Simulation summary

Compound	Space group	System	experimental value	Method	Mean atomic volume [A^3/atom]
Ti3TaSi8	C222	-	-	GGA-PBE	14.3
InTlMg2H6	P4/mmm, tetragonal	-	-	PET-OMat-S (machine-learned potential)	13.0
NaAsF4	R-3m, rhombohedral	-	-	r²SCAN	12.4
InBi	P4/nmm	-	volume = 29.88 Å³/atom (diffraction)	SevenNet-l3i5 (machine-learned potential)	31.4
CoAl (cobalt aluminide)	P2_13, cubic	-	-	SevenNet-0 (machine-learned potential)	12.1
NbHfSr2O6	P4/mmm, tetragonal	at p = 5 GPa	-	PET-OMat-S (machine-learned potential)	13.5
ordered Ta0.5Nb0.5W	C2/m, monoclinic	C2/m atomic arrangement with 44% mixed pairs	-	GGA-PBEsol	16.5
Y3GeN3O2	Fmm2, orthorhombic	-	-	r²SCAN	12.6
NaMoCs2F6	Fm-3m, cubic	-	-	MACE-MPA-0 (machine-learned potential)	18.7
GeCSi6	Cm	-3.6% biaxial strain in the (100) plane	-	GGA-PBEsol	17.1
ordered Sn0.125Si0.375Ge0.5	P-43m, cubic	under biaxial strain of -0.75% in the (111) plane	-	GGA-PBEsol	22.7
Sn2Cu3Ag3	Pm, monoclinic	-	-	GGA-PBEsol	16.1
BiSb (bismuth antimonide)	R3m, rhombohedral	under biaxial strain of +1.5% in the (11-20) plane	-	GGA-PBE	35.0
SnSi2O6	C222, orthorhombic	-	-	GGA-PBE	16.5
NdLaB4C4	P4/m, tetragonal	-	-	GGA-PBEsol	11.0
ordered Sn0.75Si0.25	P-4m2, tetragonal	uniaxially strained by -0.8% along [110]	-	GFN1-xTB (tight binding)	30.6
NaPSeTe	R3m, rhombohedral	-	-	GGA-PBEsol	23.7
ScAlSi2O7	C2	+0.75% biaxial strain in the (100) plane	-	rigid-ion Morse (force field)	10.8
Ge3Sn2SiN8	Pm, monoclinic	uniaxially strained by +1% along [100]	-	GGA-PBEsol	13.4
Ge3SSe2	Immm, orthorhombic	-	-	r²SCAN	21.3
CdSnSSe	P4/mmm	at 2 GPa	-	GGA-PBE	23.4
Ga2In3AsN6	P3m1, trigonal	-	-	GGA-PBE	14.4
InCrF5	Immm, orthorhombic	-	-	MACE-MPA-0 (machine-learned potential)	16.0
ordered Mg0.5Zn0.5O	P-6m2, hexagonal	under biaxial strain of -0.75% in the (10-10) plane	-	rigid-ion Morse (force field)	11.0